DFT results

We ran PBEsol on tetragonal Li8Cu (space group I4/mmm) (biaxially strained by +2% in the (100) plane, cell otherwise fixed) and found that its calculated band gap is 0.00 eV. We ran rSCAN on tetragonal Mg5Y (space group P4/mmm) and found that its calculated band gap is 0.00 eV. When Sc2CoAs (space group Amm2) (-1.2% biaxial strain in the (010) plane) is calculated with WC, the density of electronic states g(E) within roughly 0.2 eV on either side of the Fermi level is 0.782 states/eV per atom and the average band velocity magnitude at E_F is 2.164 10⁵ m/s. When monoclinic Ba3In2As2P2 (space group Cm) (-1.5% isotropic strain within the (001) plane) is calculated with HSE06, the calculated lowest direct bandgap is 1.027 eV, the ΔE vs. the undeformed cell is 3.866 meV/atom and the average in-plane stress (σ_xx + σ_yy)/2 (tensile > 0) is -1.252 GPa. We ran HSE06 on trigonal Li2CdSTe (space group P3m1) (biaxially strained by +4.5% in the (0001) plane, cell otherwise fixed) and found that its calculated band gap is 2.31 eV. We ran optPBE-vdW on rhombohedral Sn2GeSe6 (space group R-3) and found that its ΔH_f is -0.25 eV/atom. We ran WC on tetragonal Fe2B (space group I4/mcm) and found that its density of electronic states g(E) within roughly 0.2 eV on either side of the Fermi level is 0.851 states/eV per atom, its electron spin polarization in an energy window around E_F is -8.49 % and its largest local spin magnetic moment μ_spin is 1.667 μ_B. As measured, Fe2B (I4/mcm) has an ordered moment of 1.9 μB (tetragonal CuAl2-type, for Fe). When rhombohedral Ca4ZnPb2 (space group R-3m) is calculated with PBEsol, the polycrystalline shear modulus in the Voigt-Reuss-Hill approximation is 23.61 GPa, the polycrystalline Young's modulus (Hill) is 57.33 GPa, the C11 is 66.23 GPa, the C12 is 18.10 GPa, the C13 is 16.50 GPa and the C33 is 65.92 GPa. When monoclinic Sb2RuTiO6 (space group C2/m) is calculated with AM05, the density of electronic states g(E) within roughly 0.2 eV on either side of the Fermi level is 0.245 states/eV per atom. When hexagonal UReB3 (space group P63/mmc) (+2.4% isotropic strain within the (0001) plane) is calculated with r2SCAN, the perpendicular strain ε_⊥ along the (0001) normal is -1.065 %. We ran r2SCAN on monoclinic RuAsSe (space group P21) and found that its calculated band gap is 1.04 eV. When cubic NiAlSn (space group F-43m) (in the NiAlGe lattice) is calculated with HSE06, the calculated band gap is 0.00 eV. When CuIn3Sb2S2 (space group P-4m2) is calculated with WC (remark: doubtful: it includes the strain energy of another functional's geometry), the ΔH_f is -0.21 eV/atom. When trigonal Nb2Co (space group P-3m1) (biaxially strained by -3% in the (0001) plane, cell otherwise fixed) is calculated with r2SCAN, the density of electronic states g(E) within roughly 0.2 eV on either side of the Fermi level is 0.726 states/eV per atom, the electron spin polarization in an energy window around E_F is 33.73 % and the largest local spin magnetic moment μ_spin is 1.358 μ_B. We ran MACE-MPA-0 (machine-learned potential) on orthorhombic Mo3Pt3Co2 (space group Pmm2) and found that its lowest Γ-point phonon frequency excluding acoustic modes (imaginary reported as negative) is 52.52 cm⁻¹. We ran r2SCAN on Pb5SnS6 (space group P2/m) and found that its calculated band gap is 0.31 eV. When orthorhombic Rh3Zn (space group Imm2) (+1.5% isotropic strain within the (100) plane) is calculated with r2SCAN, the longest Zn–neighbour distance in the first coordination sphere is 2.753 Å and the perpendicular strain ε_⊥ along the (100) normal is -1.069 %. When rhombohedral COS (space group R3m) is calculated with QSGW, the calculated band gap is 9.38 eV. We ran r2SCAN on cubic Li2BeSi (space group F-43m) and found that its ΔH_f is -0.19 eV/atom. When orthorhombic CoFe5 (space group Amm2) (+0.8% strain applied along the [100] axis) is calculated with PBEsol (remark: doubtful), the longest Co–neighbour distance in the first coordination sphere is 2.452 Å and the mean lateral strain ε_lat is -0.118 %. We ran PBEsol on orthorhombic Fe2CoNi5 (space group Pmmm) and found that its a is 3.468 Å, its cell length b is 3.527 Å, its unit-cell edge length c is 6.924 Å, its density ρ is 9.099 g/cc and its average nearest-neighbor distance ⟨d_NN⟩ is 2.446 Å. When orthorhombic LaY2RhPd2Al3 (space group Amm2) (+3% strain applied along the [001] axis) is calculated with PET-OMat-S (machine-learned potential), the volume per atom is 20.7 Å3/atom. We ran r2SCAN+D3(BJ) on monoclinic LaGdH2I4 (space group C2/m) and found that its largest local spin magnetic moment μ_spin is 6.955 μ_B. We ran PBEsol on orthorhombic Mg2SSe (space group Fmmm) and found that its ΔE vs. Pmmn order is 0.150 meV/atom.